Calculated properties

| crystal | symmetry | case | theory | remark | result | experimental value |
|---|---|---|---|---|---|---|
| Ga₆AlInN₈ | Pm, no. 6 | - | GFN1-xTB (tight binding) | - | mixing energy relative to Ga₃AlN₄ and Ga₃InN₄ in the Pmc21 structure 2.692 meV/atom | - |
| PdPt₃Ge₄ | Pm, no. 6 | - | PBEsol | - | ρ 12.67 g/cm^3; average distance from each atom to its closest neighbor 2.487 Å; cell length a 5.728 Å; unit-cell parameter b 3.673 Å; lattice parameter c 6.120 Å; lattice angle β of the conventional cell 90.06 degrees | - |
| NaZnH3 | Pm-3m | - | PBE | - | cell length a 3.685 Å; ρ 3.033 g/cm^3; average distance from each atom to its closest neighbor 1.995 Å; average nearest-neighbor distance around Na (CN = 12) 2.606 Å | - |
| FeCoPtNi₉ | P3m1, no. 156 | - | PBE | - | mean density of states in a window of roughly ±0.4 eV centred on EF 1.266 states/eV per atom; spin polarization P close to the Fermi level -63.48 %; largest local spin magnetic moment μ_spin 2.941 μ_B; mixing energy relative to Fe₂PtNi₉ and Co₂PtNi₉ in the P3̄m1 structure -0.246 meV/atom | - |
| HgZnSeTe (112̄0) surface | R3m, no. 160 | t_film = 8.6 Å | PBE+D3 | doubtful: it includes the strain energy of another functional's geometry | γ_surf 0.34 J/m² | - |
| MgCdZnTe₃ | P3m1, no. 156 | neutral Zn(Mg) defect, 24-atom host supercell, chemical potentials taken from the elemental phases | r²SCAN | doubtful: it includes the strain energy of another functional's geometry | defect formation enthalpy ΔHf 1.09 eV | - |
| Ag2Zn | I4/mmm | In substituting for Zn, 1 in 9 | PBE | - | mean density of states in a window of roughly ±0.4 eV centred on EF 0.283 states/eV per atom | - |
| Cs2HgO2 | I4/mmm | - | PBE | - | volume 29.9 Å^3/atom | volume = 27.46 Å³/atom (diffraction) |
| InGa2As3 | Imm2 | (100) surface, 6.1 Å film | PBEsol | - | ionization potential 4.99 eV | - |
| SnHfGeSiO₈ | Pmmm, no. 47 | - | r²SCAN | doubtful: the cell and its end members may not have kept one structure | mixing energy relative to SnGe₂SiO₈ and SnHf₂SiO₈ in the Pmmm structure 58.22 meV/atom | - |
| InI (001) surface | Cmcm, no. 63 | t_film = 9.4 Å | PBE | - | calculated bandgap energy 1.82 eV | - |
| HfTi2N3 | P-3m1 | neutral Ti vacancy (site 3 of 3), 48-atom cell, from the pure elements | PET-OMAD-S (machine-learned potential) | - | defect formation enthalpy ΔHf 3.76 eV | - |
| Ga₅AlP₅N | Cm, no. 8 | - | SevenNet-l3i5 (machine-learned potential) | - | heat of formation -0.38 eV/atom | - |
| Co₃Pd | Pmm2, no. 25 | Ni(Pd) defect, substituted fraction x = 1/8 | r²SCAN | doubtful: it includes the strain energy of another functional's geometry | substitution energy -0.25 eV | - |
| WMoCuAl₅ | P4/mmm, no. 123 | neutral V(Cu) defect, 32-atom host supercell, chemical potentials taken from the elemental phases | PBE | doubtful: it includes the strain energy of another functional's geometry | defect formation enthalpy ΔHf 1.27 eV | - |
| CdZnTe₂ (112̄0) surface | R3m, no. 160 | t_film = 4.5 Å | PBE | - | γ_surf 0.16 J/m² | - |